{"compound": "Nb2SbSe2", "space_group": "P2_1/m", "method": "r2SCAN+rVV10", "net moment [μB/atom]": 0.0}
{"compound": "Rb2MgSnO4", "space_group": "I-4", "system": "(100) surface", "method": "RPBE", "remark": "relaxed again to a volume 9% larger than its try's", "adsorption energy of H by RPBE [eV]": 0.21}
{"compound": "Cd2Ta2O7", "space_group": "Fd-3m", "method": "hybrid DFT (HSE06)", "calculated band gap [eV]": 3.6, "measured": "band gap = 3.35 eV"}
{"compound": "HgBe7Te8 (mercury beryllium telluride)", "space_group": "C2", "method": "hybrid DFT (HSE06)", "calculated band gap [eV]": 2.5}
{"compound": "AgB8Hf2In5O24", "space_group": "P-1", "method": "DFT (r2SCAN)", "shear modulus [GPa]": 70, "Young's modulus [GPa]": 183}
{"compound": "Rb2C9 (rubidium carbide)", "space_group": "P6/mmm", "method": "DFT (r2SCAN)", "volume [Å³/atom]": 13}
{"compound": "MnTi3O6 (manganese titanium oxide)", "space_group": "R3", "system": "neutral O vacancy, O-rich", "method": "DFT (r2SCAN)", "defect formation energy [eV]": 5.9}
{"compound": "BaZn2As2 (barium zinc arsenide)", "space_group": "P-3m1", "method": "r2SCAN+rVV10", "volume [Å³/atom]": 24, "measured": "BaZn2As2 (Pnma): volume = 23.19 Å³/atom (diffraction)"}
{"compound": "B4Ga3O12Tl", "space_group": "R-3c", "method": "r2SCAN+rVV10", "mean electron mass [m_e]": 0.65}
{"compound": "Li2ZnSnTe4 (lithium zinc tin telluride)", "space_group": "I-4", "method": "r2SCAN+rVV10", "shear modulus [GPa]": 13, "Young's modulus [GPa]": 33}
{"compound": "SrNiO2", "space_group": "Pnma", "system": "no spin", "method": "DFT (r2SCAN)", "energy of formation [eV/atom]": -2.1}
{"compound": "Na2Th3Ge3 (sodium thorium germanide)", "space_group": "P6_3/mcm", "system": "(10-12) facet", "method": "r2SCAN+rVV10", "surface energy [J/m2]": 1.1}
{"compound": "cubic HgTe", "method": "DFT (LDA)", "shear modulus [GPa]": 15, "Young's modulus [GPa]": 41, "measured": "shear modulus = 14.7 GPa, Young's modulus = 39.4 GPa (290 K, Hill average from single-crystal stiffnesses)"}
{"compound": "In4GaTe5", "space_group": "Cm", "method": "r2SCAN+rVV10", "density [g/cm³]": 5.58, "energy above competing phases [meV/atom]": 8, "cohesive energy [eV/atom]": 3.04}
{"compound": "C4NTi4V", "space_group": "I4/m", "method": "DFT (r2SCAN)", "density [g/cm³]": 5.17, "energy above competing phases [meV/atom]": 52, "cohesive energy [eV/atom]": 6.94, "states at Fermi level [per eV per atom]": 0.31}
{"compound": "KCu2PS4", "space_group": "P3221", "method": "hybrid DFT (HSE06)", "net moment [μB/atom]": 0.0}